Computed values

- CsRbSe in F-43m: RPA@r2SCAN formation energy -1.27 eV per atom
- monoclinic CoNi5 in P2/m: DFT-r2SCAN DOS within ~0.4 eV of EF 1.061 states/eV per atom, electron spin polarization in an energy window around EF -75.30 %, highest Γ-point phonon frequency of the simulation cell 300.0 cm-1, largest on-site spin moment 1.990 Bohr magnetons
- trigonal TiMoSSe3 in P3m1: DFT (LDA) formation energy -0.95 eV per atom
- tetragonal Ag3Pt4Zn in I4/mmm, cell parameters taken from Mg3Pt4Zn: DFT-PBEsol DOS within ~0.2 eV of EF 0.504 states/eV per atom
- tetragonal AgAuAl2S4 in I-4: PET-MAD-S 1.6 (machine-learned potential) formation energy -0.83 eV per atom
- trigonal Fe3TiSi2 in P-3m1: DFT-PBEsol incompressibility 254 GPa
- tetragonal Cs2ZrBr5I in I4mm, biaxial ε∥ = -0.8%, (100) plane: DFT-PBEsol energy relative to the unstrained structure 0.321 meV per atom, ⟨σ∥⟩ (tension positive) -0.178 GPa
- orthorhombic B5N3AsP in Amm2: DFT (LDA) (remark: doubtful: it includes the strain energy of another functional's geometry) formation energy -0.55 eV per atom
- orthorhombic CaAlGa2 in Cmcm: r2SCAN+rVV10 volume 19.9 Å³ per atom
- CaF2-type cobalt disilicide, -3% [111] uniaxial strain: DFT-PBEsol volume 12.3 Å³ per atom; vs experiment: unstrained CoSi2 (Fm-3m): volume 12.87 Å³/atom (diffraction)
- tetragonal Hf4CoAg in P4/mmm: DFT-PBEsol polycrystalline transverse sound velocity 2.126 km s⁻¹, Debye characteristic temperature from elastic data 267.7 K
- tetragonal RbCdAs in P4/nmm, cell parameters taken from KCdAs: DFT-HSE06 theoretical minimum direct band gap 1.147 eV
- monoclinic H4SnP2F2 in C2/m, biaxial ε∥ = -3%, (001) plane: DD-PBE0 theoretical minimum direct band gap 3.280 eV
- monoclinic Ba2SiSe5 in Cm: DFT-HSE06 volume 31.0 Å³ per atom
- BaTaRuAs2 in I-4m2: SevenNet-0 (machine-learned potential) (remark: without LO-TO splitting) maximum zone-center phonon frequency (no LO-TO splitting) 187 cm-1
- rhombohedral Sc2ZnGeO6 in R3: DFT-PBEsol volume 10.7 Å³ per atom
- rhombohedral ordered MgHf0.5Ti0.5O3 in R3, -0.75% [0001] uniaxial strain: HSE06+BSE lowest direct exciton binding energy 1.175 eV, first bright exciton energy EX 4.442 eV, refractive index at 589 nm including excitonic effects 2.185
- Cu2ZnGeTe4 in I-4, +1% uniaxial strain along [100]: DFT-r2SCAN c lattice constant 11.95 Å, crystal density 5.904 g/cm3, ⟨dNN⟩ 2.582 Å, shortest center-to-vertex distance in the Te coordination polyhedron 2.557 Å, d_max from Te to its first coordination shell 2.648 Å, average transverse strain -0.352 %; vs experiment: unstrained Cu2ZnGeTe4 (stannite, I-42m): density 6.067 g/cm³ (300 K, X-ray)
- C54 titanium disilicide in Fddd, biaxial ε∥ = -2.4%, (001) plane: AM05 DOS within ~0.2 eV of EF 0.362 states/eV per atom, energy relative to the unstrained structure 19.77 meV per atom, ⟨σ∥⟩ (tension positive) -10.24 GPa
- rhombohedral Cs2TeN2 in R-3m: PET-MAD-S 1.6+D3(BJ) (machine-learned potential) lowest optical-branch frequency at the BZ center (negative for an imaginary mode) 59.33 cm-1
- orthorhombic Sc2Ru2Al in Immm: MACE-MPA-0 (machine-learned potential) incompressibility 126 GPa
- Mg2ZnAs2 in P3m1: PBEsol on HSE06 bands+SOC isotropic average of the electron mobility at T = 300 K 275.4 cm2/V·s, electron mobility in the ab plane at 300 K 268.8 cm2/V·s, electron mobility along the c axis at 300 K 288.7 cm2/V·s, μh (300 K, directional average) 114.5 cm2/V·s, basal-plane hole mobility at 300 K 57.12 cm2/V·s, hole mobility parallel to c at T = 300 K 229.4 cm2/V·s
- Ruddlesden-Popper Ba2ZrO4 in I4/mmm, biaxial ε∥ = -1.5%, (001) plane: DFT-r2SCAN static k value 29.3
- triclinic Na2YAgI2Br4 in P1: DFT-PBEsol hole effective mass (harmonic mean over directions) 1.098 m_e, Voigt–Reuss–Hill shear modulus 5.91 GPa, polycrystalline Young's modulus (Hill) 15.84 GPa, highest Γ-point phonon frequency of the simulation cell 201.8 cm-1, νH 0.341, polycrystalline longitudinal elastic wave velocity vl 2.422 km s⁻¹